DFT results

[HSE06] AuCaO₂ (C2/m): computed VBM–CBM gap = 2.29 eV
[HSE06] CdAs₂ (cadmium diarsenide) (I4₁22), (110) in-plane biaxial strain of -4.5%: computed VBM–CBM gap = 1.02 eV [observed: unstrained CdAs2 (I4122): band gap 1.0 eV (approximate value, crystalline)]
[PBEsol] Sc₂Ag₂S₃Se (C2), (001) in-plane biaxial strain of -1%: computed VBM–CBM gap = 1.56 eV
[HSEsol] ZnLaSi (P6̄m2): computed VBM–CBM gap = 0.00 eV
[DD-RSH-CAM+SOC] HgZnBeTe₃ (Cc): computed VBM–CBM gap = 1.84 eV
[rev-vdW-DF2] YCaSb (P4/nmm): computed VBM–CBM gap = 0.00 eV
[TASK] Co₄Ca₂B₄ON (Cmmm), +2.4% uniaxial strain parallel to [100]: computed VBM–CBM gap = 0.00 eV
[DD-r²SCANH] Cs4Cu4Te3Se (Cm), -4.5% uniaxial strain along [100], other dimensions held: computed VBM–CBM gap = 3.23 eV
[PBEsol] GeSiC2 (R3m), on the lattice of TiSiC2: computed VBM–CBM gap = 1.23 eV
[DD-r²SCANH] VF5 (Cc), at 2 GPa: computed VBM–CBM gap = 7.97 eV
[r²SCAN+SOC] RhV₅Si₂ (P4̄m2), in the unit cell of V₅RhGa₂: computed VBM–CBM gap = 0.00 eV
[HSE12s] Ga₂W (Cmcm): computed VBM–CBM gap = 0.00 eV
[LDA] PtTa₅ (C2/m), (100) in-plane biaxial strain of +1.5%: computed VBM–CBM gap = 0.00 eV
[HSE06] TiRb₂Cl₄Br₂ (I4/mmm): computed VBM–CBM gap = 3.11 eV
[B3LYP] AuCa₂P (Fm3̄m): computed VBM–CBM gap = 1.09 eV
[LAK] Zn4SSe3 (P-4m2): computed VBM–CBM gap = 2.49 eV
[GW (G0W0@r²SCAN)] Al₂GaN₃ (Immm), (010) in-plane biaxial strain of -1.5%: computed VBM–CBM gap = 4.44 eV [observed: Al2GaN3 (alloy, P63mc): band gap 4.87 eV (film, optical transmittance and reflectance)]
[r2SCAN] Hg₂CdMgS₄ (Cm): computed VBM–CBM gap = 0.85 eV
[HSE06+D3] Al₂Te₅ (Cmc2₁), (001) biaxial strain, ε_∥ = +2%, ε_⊥ = 0: computed VBM–CBM gap = 1.60 eV
[revTPSS] VMoHf₂N₂ (Pm): computed VBM–CBM gap = 0.00 eV
[HISS] Ag2CdSiSeTe3 (Cm), -2.4% biaxial strain in the (100) plane: computed VBM–CBM gap = 1.59 eV
[PBEsol] HfTi₅CN₅ (P3m1): computed VBM–CBM gap = 0.00 eV
[r²SCAN+D4] MgKPCl₆ (P312), (101̄0) in-plane biaxial strain of +3.6%: computed VBM–CBM gap = 3.45 eV
[r2SCAN] AlLuCO (P6₃mc): computed VBM–CBM gap = 1.71 eV